{"compound": "MnRh2Ga(110)", "space_group": "Fm-3m", "system": "6.3 Å film", "method": "PBEsol", "vacuum work function [eV]": 4.62}
{"compound": "HgSn3SbP", "space_group": "P21/m", "system": "(010) surface, 7.9 Å film", "method": "PBEsol", "average nearest-neighbor distance ⟨dNN⟩ [angstrom]": 2.724, "distance between the top and bottom atomic planes of the slab [angstrom]": 6.492, "closest atom–atom distance [angstrom]": 2.569}
{"compound": "SrMgZnGe2(100)", "space_group": "I-4m2", "system": "10.9 Å film", "method": "AM05", "D(E) averaged from about 0.2 eV below to about 0.2 eV above EF [states/eV per atom]": 0.380}
{"compound": "Bi6O3GeS5", "space_group": "Cm", "system": "far pair", "method": "LDA", "remark": "doubtful: it includes the strain energy of another functional's geometry", "binding energy Eb of the defect pair (negative for attraction) [eV]": -1.138}
{"compound": "Na2BeGeSe4", "space_group": "I-4", "system": "silicon dopant on a germanium site (Si(Ge)), 1 in 4", "method": "PBEsol", "substitution energy [eV]": -0.57}
{"compound": "Sr3Pt4Zn4", "space_group": "Immm", "method": "AM05", "remark": "doubtful", "D(E) averaged from about 0.4 eV below to about 0.4 eV above EF [states/eV per atom]": 0.339}
{"compound": "Si3C", "space_group": "P-3m1", "system": "neutral antisite carbon on the silicon sublattice (C(Si)) (next to 3 C), 32-atom cell", "method": "LAK", "D(E) averaged from about 0.4 eV below to about 0.4 eV above EF [states/eV per atom]": 0.140}
{"compound": "Fe6Ga2B", "space_group": "P-62m", "method": "PBEsol", "length of lattice vector a [angstrom]": 6.341, "c lattice constant [angstrom]": 2.844, "calculated density [g cm⁻³]": 8.138, "average nearest-neighbor distance ⟨dNN⟩ [angstrom]": 2.246, "mean Ga–neighbor distance (9 nearest neighbors) [angstrom]": 2.468}
{"compound": "AgCu3", "space_group": "P4/mmm", "system": "neutral vacant copper site (Va(Cu)) (next to 12 Cu), 32-atom cell", "method": "r2SCAN+SOC", "D(E) averaged from about 0.4 eV below to about 0.4 eV above EF [states/eV per atom]": 0.282}
{"compound": "Hf3Ti7Ga3Sb3", "space_group": "P-62m", "method": "r²SCAN", "D(E) averaged from about 0.4 eV below to about 0.4 eV above EF [states/eV per atom]": 0.684}
{"compound": "tantalum diarsenide", "space_group": "C2/m", "method": "r²SCAN", "length of lattice vector a [angstrom]": 9.364, "unit-cell parameter b [angstrom]": 3.417, "c lattice constant [angstrom]": 7.799, "conventional-cell β [deg]": 119.8, "experimental value": "a = 9.338, b = 3.385, c = 7.757 Å (monoclinic NbAs2-type, single crystal, 300 K, single-crystal X-ray diffraction, on the paper's own axes)"}
{"compound": "Sn5BiSe6", "space_group": "C2/m", "system": "aluminum dopant on a tin site (Al(Sn)) (site 3 of 3), 1 in 20", "method": "r²SCAN", "remark": "doubtful: the cells may differ in a second way, such as a distortion that only some of them made, so their differences needn't come from the stated change", "D(E) averaged from about 0.4 eV below to about 0.4 eV above EF [states/eV per atom]": 0.224}
{"compound": "Pd3Cu3In2", "space_group": "Pmmm", "system": "tin dopant on an indium site (Sn(In)), 1 in 8", "method": "r2SCAN+SOC", "D(E) averaged from about 0.4 eV below to about 0.4 eV above EF [states/eV per atom]": 0.327}
{"compound": "La2SbSe(11-20)", "space_group": "R-3m", "system": "6.6 Å film", "method": "HSE06", "D(E) averaged from about 0.2 eV below to about 0.2 eV above EF [states/eV per atom]": 0.331}
{"compound": "Y2SSe2(010)", "space_group": "Immm", "system": "11.2 Å film", "method": "HSE06", "computed lowest direct band-gap energy E_dir [eV]": 2.261}
{"compound": "TaMnCo2(110)", "space_group": "Fm-3m", "system": "6.2 Å film", "method": "HSE06", "computed bandgap energy [eV]": 0.00}
{"compound": "Sc3Se2S2(001)", "space_group": "C2/m", "system": "12.8 Å film", "method": "mTASK", "D(E) averaged from about 0.2 eV below to about 0.2 eV above EF [states/eV per atom]": 0.270}
{"compound": "Zn2Cd3SeTe4", "space_group": "P1", "method": "PBE0", "computed bandgap energy [eV]": 2.28}
{"compound": "LaCN2F", "system": "(110) film, about 13 Å thick (on the ordered crystal's own axes), with H for the outermost F", "method": "HSEsol", "computed bandgap energy [eV]": 3.87}
{"compound": "NaTi15Al8N8", "space_group": "P3m1", "method": "LDA", "D(E) averaged from about 0.4 eV below to about 0.4 eV above EF [states/eV per atom]": 0.445}
{"compound": "Ti5Se8", "space_group": "C2/m", "system": "neutral B interstitial, 26-atom cell", "method": "v2-sregTM", "D(E) averaged from about 0.4 eV below to about 0.4 eV above EF [states/eV per atom]": 0.641}
{"compound": "Ag5Al2(10-11)", "space_group": "R-3m", "system": "10.0 Å film", "method": "r²SCAN", "remark": "doubtful: the cells may differ in a second way, such as a distortion that only some of them made, so their differences needn't come from the stated change", "distance between the top and bottom atomic planes of the slab [angstrom]": 10.53, "closest atom–atom distance [angstrom]": 2.660}
{"compound": "half-Heusler TiIrAs(110)", "system": "4.2 Å film", "method": "r²SCAN", "specific surface energy [J m-2]": 1.86}
{"compound": "ScIn4N5", "space_group": "Cm", "system": "(010) surface, 5.3 Å film", "method": "r²SCAN", "specific surface energy [J m-2]": 1.61}